Computed values

At the DFT (PBEsol) level, Nb1 Ti3 (space group Imm2) shows a density of electronic states g(E) within roughly 0.2 eV on either side of the Fermi level of 1.302 states/eV per atom and a mean Fermi velocity ⟨v$_{F}$⟩ of 2.605 10⁵ m/s.
According to SevenNet-l3i5 (machine-learned potential), ScAlO3 (space group Cm) (remark: without LO-TO splitting) has a highest-frequency Γ mode without LO–TO splitting of 774 1/cm.
At the DFT (PBE) level, Ba1 O6 Sr1 Ti2 (space group P4/mmm) (remark: doubtful: it includes the strain energy of another functional's geometry) shows an E$_{f}$ of -3.11 eV/atom.
According to r2SCAN meta-GGA, N7 Ti4 V3 (space group C2/m) (-1% [100] uniaxial strain) has a longest N–X distance (X = first-shell neighbor) of 2.196 Å and a mean transverse strain ε$_{trans}$ of 0.282 %.
According to PBE+D3, Cu2 Pb1 Sn1 Te4 (space group I$\bar{4}$) (biaxially strained by +2.4% in the (100) plane) has a computed bandgap energy of 0.00 eV.
At the DFT-LDA level, a sheet of W2S3Se (remark: doubtful) shows a valence band maximum below the vacuum level of 5.63 eV.
According to DFT (PBEsol), MgCdZnO3 (space group Cm) (+1% uniaxial strain along [001]) has a strain energy per atom of 0.113 meV atom⁻¹ and a σ$_{uniaxial}$ (tensile > 0) of 0.452 GPa.
At the revPBE level, Pd shows a density of electronic states g(E) within roughly 0.2 eV on either side of the Fermi level of 2.252 states/eV per atom, a mean Fermi velocity ⟨v$_{F}$⟩ of 2.663 10⁵ m/s, a polycrystalline shear modulus in the Voigt-Reuss-Hill approximation of 39.68 GPa, a Young's modulus (Voigt–Reuss–Hill average) of 109.8 GPa, a stiffness matrix element C11 of 182.6 GPa and a stiffness matrix element C12 of 143.7 GPa. As measured, it has a shear modulus of 43 GPa (polycrystal, 298 K, coarse-grained, ultrasonic), a Young's modulus of 124 GPa (in tension), a C11 of 224 GPa (single crystal, 298 K) and a C12 of 176.1 GPa (0 K, adiabatic).
At the HSE06 hybrid DFT level, a two-dimensional crystal of Bi1 Sb1 Te3 (remark: doubtful) shows a conduction band minimum below the vacuum level of 4.20 eV.
According to DFT (PBEsol), TaW2Mo3 (space group Pm) has an a of 2.743 Å, a unit-cell edge length b of 4.463 Å, a c-axis lattice parameter of 7.746 Å, a theoretical density of 14.65 g/cm3, an average nearest-neighbor distance of 2.707 Å and a lattice parameter β (conventional cell) of 90.14 deg.
According to SevenNet-l3i5 (machine-learned potential), HfNbAlC (space group P63mc) has an E − E(P$\bar{3}$m1 ordering) of -21.51 meV atom⁻¹.
At the GW (G₀W₀@PBE) level, Cu1 Rb1 Te1 (space group P4/nmm) shows a computed bandgap energy of 0.68 eV.
At the DFT (PBEsol) level, Nb1 O4 Tl1 (space group Cmmm) shows an effective mass of electrons of 0.32 mₑ.
According to RPBE, paraelectric LiNbO$_{3}$ (remark: doubtful: it includes the strain energy of another functional's geometry) has an E$_{f}$ of -2.44 eV/atom. As measured, LiNbO3 (R3c) has a formation enthalpy of -1338 kJ/mol.
At the DFT (PBE) level, Mg3 Zr1 (space group Pm$\bar{3}$m) (keeping the ZrCd$_{3}$ lattice) (remark: without LO-TO splitting) shows a highest-frequency Γ mode without LO–TO splitting of 270 1/cm.
According to DFT (PBEsol), body-centered cubic Na has a density of electronic states g(E) within roughly 0.2 eV on either side of the Fermi level of 0.453 states/eV per atom, a mean Fermi velocity ⟨v$_{F}$⟩ of 10.81 10⁵ m/s, a polycrystalline shear modulus in the Voigt-Reuss-Hill approximation of 2.81 GPa, a Young's modulus (Voigt–Reuss–Hill average) of 7.53 GPa, a stiffness matrix element C11 of 8.81 GPa and a stiffness matrix element C12 of 7.42 GPa. Measurements on it find a shear modulus of 2.53 GPa, a Young's modulus of 6.8 GPa (bcc), a C11 of 7.39 GPa (single crystal, 299 K, low reliability) and a C12 of 6.24 GPa (300 K).
According to SevenNet-l3i5 (machine-learned potential), Ir2 Nb1 O8 Ru1 (space group Cmm2) has a polycrystalline shear modulus in the Voigt-Reuss-Hill approximation of 70.64 GPa and a Young's modulus (Voigt–Reuss–Hill average) of 191.9 GPa.
According to HSE06@PBE, Al1 C1 Na3 Se1 (space group Ima2) (biaxially strained by +2% in the (001) plane) has a computed bandgap energy of 1.17 eV.
According to DFT (PBEsol), Bi4 Nb3 Ta1 (space group Pmm2) has a computed bandgap energy of 0.00 eV.
At the DFT (PBE) level, TaNbN2 (space group C2) shows an E$_{f}$ of -1.14 eV/atom.
At the vdW-DF2 level, a two-dimensional crystal of Cd1 Cl2 shows a valence band maximum below the vacuum level of 8.46 eV.
According to mBJ, Al2 F9 In1 (space group P4/mmm) (1.5 GPa) has a harmonic mean of the directional hole effective masses of 3.817 mₑ.
According to DFT (PBEsol), Pb3Zr2SnO9 (space group Pm) (remark: doubtful: it relaxed to a cell whose proportions differ from the given one's by over 8%) has a harmonic mean of the directional hole effective masses of 0.790 mₑ.
According to HSE06@PBE, As2 Cs1 F12 Tl1 (space group P$\bar{1}$) (biaxially strained by -3.6% in the (001) plane) has a computed direct gap E$_{g}$,dir of 6.342 eV.
At the MACE-MPA-0 (machine-learned potential) level, Nb1 O4 Y1 (space group Cmmm) shows an E$_{f}$ of -3.14 eV/atom.
At the DFT-LDA level, Ag2 Cl1 I1 (space group Amm2) (remark: doubtful: it relaxed to a cell whose proportions differ from the given one's by over 8%) shows an E$_{f}$ of -0.55 eV/atom.
According to HSE03, Cu3 Se2 Ta1 Te2 (space group Cmm2) has a computed bandgap energy of 1.67 eV.
At the HSE06 hybrid DFT level, Bi1 Cu1 P2 Se6 (space group P$\bar{3}$1c) (+1.5% [11$\bar{2}$0] uniaxial strain) shows a computed direct gap E$_{g}$,dir of 1.532 eV. In experiments on unstrained Bi1 Cu1 P2 Se6 (P-31c), the band gap is 1.2 eV (powder, 295 K, diffuse reflectance).
According to DFT (PBEsol), hcp Ru (space group P63/mmc) (-1% biaxial strain in the (0001) plane) has a perpendicular strain ε$_{⊥}$ along the (0001) normal of 0.541 %.
According to DFT (PBE), As2 Ba1 In2 Sr1 (space group Pm) (keeping the BaSrAl$_{2}$As$_{2}$ lattice) has a computed direct gap E$_{g}$,dir of 0.724 eV.
According to DFT (PBEsol), Cr1 N2 Nb1 (space group P4/mmm) (AFM stacking of FM (001) layers) has a net magnetization of 0.00 μB/atom.
At the DFT (PBE) level, P1 Pb1 S1 Y1 (space group P4/mmm) (biaxially strained by -4.5% in the (001) plane) (remark: without LO-TO splitting) shows a highest-frequency Γ mode without LO–TO splitting of 273 1/cm.